Calculated properties

C14 ZrMn2 in P63/mmc, -0.75% uniaxial strain along [11-20] | DFT (PBEsol) | mean transverse strain: 0.313 %
hexagonal BN in P-6m2 | DFT-LDA | shear modulus (Hill average): 97.90 GPa | Young's modulus (Hill average): 239.2 GPa | elastic constant C11: 924.6 GPa | elastic constant C12: 223.4 GPa | elastic constant C13: 0.43 GPa; vs experiment: BN (cubic, F-43m): shear modulus = 405 GPa (polycrystal, 298 K, binderless sintered, grain size 2-12 um); BN (phase not stated): Young's modulus = 85.5 GPa (ceramic, 298 K, parallel to grain)
hexagonal AlGa3B4N4P4 in P-6m2, +1% biaxial strain in the (0001) plane | PBE+D3(BJ) | energy relative to the unstrained cell: 5.050 meV/atom | mean in-plane stress, positive in tension: 5.503 GPa
orthorhombic La2NCl3 in Ibam, -0.5% biaxial strain in the (001) plane | DFT (PBEsol) | theoretical smallest direct gap: 3.235 eV
CdBr2, free-standing 2D crystal | DFT (PBE) | theoretical smallest direct gap: 3.237 eV
Ba2BiTaO6 in R-3, +2% biaxial strain in the (0001) plane | DFT (PBE) (remark: doubtful) | hole mass (harmonic mean over directions): 0.455 m_e
Re2MoS5Se, sheet | DFT (PBE) | formation energy: -0.48 eV/atom
orthorhombic HfVSi4 in Amm2 | PET-OMAD-S (machine-learned potential) | lowest optical phonon at the zone centre (negative if imaginary): 140.8 cm⁻¹
tetragonal Ba2Zr2Co3O8 in I4/mmm | DFT (PBEsol) | density of states within about 0.4 eV of the Fermi level: 0.593 states/eV per atom | spin polarisation near the Fermi level: -25.99 %
Zr2Ti2NbN5 in Immm, +1.5% biaxial strain in the (100) plane | vdW-DF-cx (remark: doubtful) | energy relative to the unstrained cell: 7.718 meV/atom
orthorhombic AgCu3O2 in Cmce, +1% uniaxial strain along [100] | PBEsol0 | theoretical smallest direct gap: 2.585 eV
fcc Rh | DFT (PBE) | volume: 14.1 Å³/atom; vs experiment: volume = 13.75 Å³/atom (diffraction)
cubic Ba2HfZrO6 in Fm-3m, +3% uniaxial strain along [110], other dimensions held | DFT (PBE) | mean electron effective mass: 0.50 m_e
tetragonal Sr3HfRuO7 in I4mm, -0.8% biaxial strain in the (001) plane | MACE-MPA-0 (machine-learned potential) | energy relative to the unstrained cell: 1.408 meV/atom | mean in-plane stress, positive in tension: -2.006 GPa
orthorhombic K3RbSeTe4 in Ima2 | MACE-MPA-0 (machine-learned potential) | volume: 45.4 Å³/atom
monoclinic GeC3O8 in C2, on the lattice of SiC3O8 | HSE06 hybrid DFT | theoretical smallest direct gap: 6.497 eV
monoclinic NiAl5 in C2/m, -4.5% uniaxial strain along [100], other dimensions held | DFT (PBEsol) | density of states within about 0.2 eV of the Fermi level: 0.350 states/eV per atom
In3As2Sb in P1 | HSEsol | theoretical band gap: 0.00 eV
orthorhombic TaNbAsP in Pmm2, -0.75% biaxial strain in the (001) plane | r2SCAN meta-GGA | energy relative to the unstrained cell: 2.349 meV/atom | mean in-plane stress, positive in tension: -2.831 GPa
Ga2S2Te in I41md, +3.6% biaxial strain in the (001) plane | DFT (PBEsol) | energy relative to the unstrained cell: 11.53 meV/atom | mean in-plane stress, positive in tension: 2.061 GPa
rhombohedral Ca3ZnO4 in R-3m | r2SCAN meta-GGA | hole mass (harmonic mean over directions): 0.960 m_e | energy relative to the Imm2 structure: -95.30 meV/atom
Co2WReO8 in P2 | DFT (PBE) | net magnetic moment: 0.42 μB/atom
monoclinic ScAlO3 in C2/m | DFT (PBE) | mean distance from the Al site to its 4 nearest neighbours: 1.797 Å
hexagonal ZrVS4 in P-6m2, +0.5% biaxial strain in the (0001) plane | DFT-LDA | density of states within about 0.2 eV of the Fermi level: 0.481 states/eV per atom | spin polarisation near the Fermi level: -43.29 % | largest spin moment on one atom: 0.494 μB
monoclinic InSe in C2/m | PBE+D3(BJ) | theoretical band gap: 0.59 eV; vs experiment: InSe (R3m): band gap = 1.26 eV (300 K, Photoluminescence)
monoclinic MnPS3 in C2/m, +1.5% uniaxial strain along [010], other dimensions held | DFT-LDA (remark: doubtful) | hole mass (harmonic mean over directions): 1.522 m_e
tetragonal ordered Mg0.75Zn0.25O in P4/mmm | SevenNet-l3i5+D3(BJ) (machine-learned potential) | formation energy: -2.47 eV/atom
trigonal ordered Cd0.5Hg0.5S in P3m1, -1% uniaxial strain along [0001] | DFT (PBE) | lowest optical phonon at the zone centre (negative if imaginary): 30.67 cm⁻¹
tetragonal EuNb2O6 in P4/mmm | SevenNet-0 (machine-learned potential) (remark: without LO-TO splitting) | highest zone-center phonon frequency: 723 cm-1
hexagonal ordered Sn0.5Si0.5C in P63mc, -1.5% uniaxial strain along [0001], other dimensions held | SCAN | theoretical smallest direct gap: 2.543 eV
orthorhombic IrPdSi2 in Pmc21 | MACE-MPA-0 (machine-learned potential) | lowest optical phonon at the zone centre (negative if imaginary): 67.16 cm⁻¹
orthorhombic CoAgSnSb in Pmn21, on the lattice of CoAgGaSb | DFT (PBEsol) | theoretical band gap: 0.00 eV